First-principles data

We ran PBE+D3 on MgCdCl4 in C2/m and found that its E_form is -1.56 eV per atom.
When monoclinic NiPtPd2Si4 in Pm (superlattice, 1/1 stacking) is calculated with DFT-PBEsol, the atomic volume is 14.0 Å3/atom.
When rock-salt cadmium telluride is calculated with DFT-PBE, the a-axis length is 6.127 Å, the density is 6.931 g/cm^3, the mean nearest-neighbour distance is 3.063 Å and the mean nearest-neighbour (NN) distance of tellurium for a coordination number of 6 is 3.063 Å. As measured, CdTe (F-43m) has a density of 5.85 g/cm³ (300 K).
When monoclinic Zr2S3Te in C2 is calculated with DFT-PBEsol, the atomic volume is 31.0 Å3/atom.
When ZnCdTe2 in P3m1 (3 + 3 superlattice) is calculated with DFT-PBE, the hole effective mass (harmonic mean over directions) is 0.200 m₀.
We ran HSE06@PBE on a two-dimensional structure of WSSe (parallel-stacked bilayer, Se on top of S) (remark: doubtful) and found that its electron affinity χ is 4.35 eV.
When Mg2SnSiO6 in R3 is calculated with rigid-ion Morse (force field), the compression modulus is 209 GPa.
We ran rev-vdW-DF2 on a two-dimensional structure of ZrTe2 (zirconium ditelluride) (bilayer, parallel stacking, Te over Te) and found that its D(E) averaged from about 0.2 eV below to about 0.2 eV above E_F is 0.317 states/eV per atom.
We ran MACE-MPA-0 (machine-learned potential) on Ni2GeSi in P21/m and found that its atomic volume is 12.9 Å3/atom.
We ran LAK on mäkinenite (nickel selenide) and found that its D(E) averaged from about 0.4 eV below to about 0.4 eV above E_F is 0.517 states/eV per atom.
When MgCdSe2 in P3m1 is calculated with DFT-PBE, the E_form is -0.94 eV per atom.
When a two-dimensional structure of InGaSTe (2L, θ = 180°, S atop Ga) is calculated with PBE+D3(BJ), the a-axis length is 3.988 Å, the mean nearest-neighbour distance is 2.600 Å, the height difference Δz between the highest and lowest atoms is 13.28 Å and the distance between the centres of the two layers is 8.207 Å.
We ran WC on monoclinic SrCaN in P2/m (superlattice, 1/1 stacking) and found that its D(E) averaged from about 0.4 eV below to about 0.4 eV above E_F is 0.321 states/eV per atom.
When orthorhombic MgZnSe2 in Pmc2_1 (superlattice, 3/3 stacking) is calculated with DFT-PBEsol, the E_form is -0.93 eV per atom.
When trigonal MoWS3Se in P3m1 (superlattice, 1/1 stacking) is calculated with PBE+D3(BJ), the density is 7.030 g/cm^3, the mean nearest-neighbour distance is 2.426 Å, the a-axis length is 3.182 Å, the lattice constant c is 12.25 Å, the mean nearest-neighbour (NN) distance of molybdenum for a coordination number of 6 is 2.406 Å and the mean nearest-neighbour (NN) distance of tungsten for a coordination number of 6 is 2.466 Å.
When a two-dimensional structure of PbGeSe2Te (bilayer, 180° twist, Se on top of Se) is calculated with rVV10, the calculated VBM–CBM gap is 0.00 eV.
We ran LAK on tetragonal Zn4S2TeSe in P-4m2 (superlattice, 1/1 stacking) (remark: doubtful) and found that its hole effective mass (harmonic mean over directions) is 0.483 m₀.
We ran GFN1-xTB (tight binding) on AlGaAs2 in P3m1 (2 + 2 superlattice) and found that its atomic volume is 22.8 Å3/atom.
When tetragonal SrCaH4 in P4/nmm (superlattice, 2/2 stacking) is calculated with DFT-PBEsol, the atomic volume is 14.5 Å3/atom.
We ran revPBE on tetragonal AlGaP2 in P-4m2 (superlattice, 2/2 stacking) and found that its hole effective mass (harmonic mean over directions) is 0.282 m₀.
When cubic Ga4Sb3P in P-43m is calculated with PET-OMAD-S (machine-learned potential), the E_form is -0.15 eV per atom.
We ran DFT (LDA) on a two-dimensional structure of ScSbSe2Te (remark: doubtful) and found that its IP is 4.85 eV.
When monoclinic HfSn3Se4S4 in Pm (superlattice, 4/4 stacking) is calculated with PBE+D3(BJ), the atomic volume is 24.1 Å3/atom.
We ran DFT-PBEsol on CoCuAl2 in P21 and found that its D(E) averaged from about 0.4 eV below to about 0.4 eV above E_F is 0.398 states/eV per atom.
When hexagonal Ta2CN in P-6m2 (superlattice, 1/1 stacking) is calculated with DFT-PBE, the density is 14.31 g/cm^3, the mean nearest-neighbour distance is 2.249 Å, the a-axis length is 3.004 Å, the lattice constant c is 5.763 Å, the mean nearest-neighbour (NN) distance of nitrogen for a coordination number of 6 is 2.267 Å and the mean nearest-neighbour (NN) distance of carbon for a coordination number of 6 is 2.242 Å.
We ran GFN1-xTB (tight binding) on SiGe in I-4m2 (3 + 3 superlattice) and found that its atomic volume is 23.1 Å3/atom.
When tetragonal Fe2CuNi in P4/mmm is calculated with EAM (force field), the compression modulus is 132 GPa.
We ran DFT (LDA) on a two-dimensional structure of WSTe (parallel-stacked bilayer, S on top of Te) (remark: doubtful) and found that its electron affinity χ is 3.33 eV.
When monoclinic Ge4S2TeSe in Pm (superlattice, 3/3 stacking) is calculated with rVV10, the mean nearest-neighbour (NN) distance of tellurium for a coordination number of 3 is 2.802 Å and the mean nearest-neighbour (NN) distance of selenium for a coordination number of 3 is 2.635 Å.
We ran MACE-MPA-0 (machine-learned potential) on AgCuPdSn in Pmn21 and found that its atomic volume is 16.6 Å3/atom.
When tetragonal SrCaFe2O4 in P4/mmm (superlattice, 1/1 stacking) is calculated with DFT-PBE, the magnetization M is 0.73 μB/atom.
We ran DFT-PBE on silver indium telluride chalcopyrite and found that its atomic volume is 36.0 Å3/atom. Measurements on it find a volume of 33.02 Å³/atom (diffraction).